Computed values

Task: estimate the BEEF-vdW result for W substituting for Bi (next to 3 S) in sulphotsumoite (Bi3Te2S) (4.17% W doping) (remark: doubtful: the moment doesn't fit the electron count, so bands are partly filled on this k-mesh).
Answer: computed electronic gap between occupied and empty levels 0.000 eV

Task: estimate the r2SCAN-L result for neutral antisite W on the Cr sublattice in Cr1 Ta4 W1 [P4/mmm] (24 atoms per supercell, pure elements as reference) (remark: doubtful: it includes the strain energy of another functional's geometry).
Answer: ΔEf -0.10 eV

Task: estimate the r2SCAN+rVV10 result for neutral antisite Ge on the C sublattice (site 1 of 3) in C3 Ge8 Si5 [Cm] (48 atoms per supercell).
Answer: electronic DOS in a window of about ±0.4 eV centered on the Fermi energy 0.089 states/eV per atom

Q: What does DFT-r2SCAN give for the (11-20) surface of La2FePdO6 [R-3] (5.6 Å film) (remark: not the ground state)?
A: The computed VBM–CBM gap is 0.28 eV.

Q: What does WC give for Cu1 Ga4 Pt1(1 0 1) surface [P4/mmm] (10.1 Å thick) (remark: doubtful: it includes the strain energy of another functional's geometry)?
A: The surface energy σ is 1.15 J/m^2.

Task: estimate the DFT-PBEsol result for Ba1 Cu1 Si1(0 0 1) surface [P2_13] (13.1 Å thick).
Answer: electronic DOS in a window of about ±0.2 eV centered on the Fermi energy 0.620 states/eV per atom

Q: What does DFT-r2SCAN give for In1 P1 [P4_2/mnm]?
A: The atomic volume is 27.1 Å³/atom.
As measured, In1 P1 (F-43m) has a volume of 25.27 Å³/atom (diffraction).

Q: What does HISS give for Mn2 Zn5(1 0 0) surface [C2/c] (11.7 Å thick) (remark: not the ground state)?
A: The total magnetic moment per atom is 1.17 μB per atom.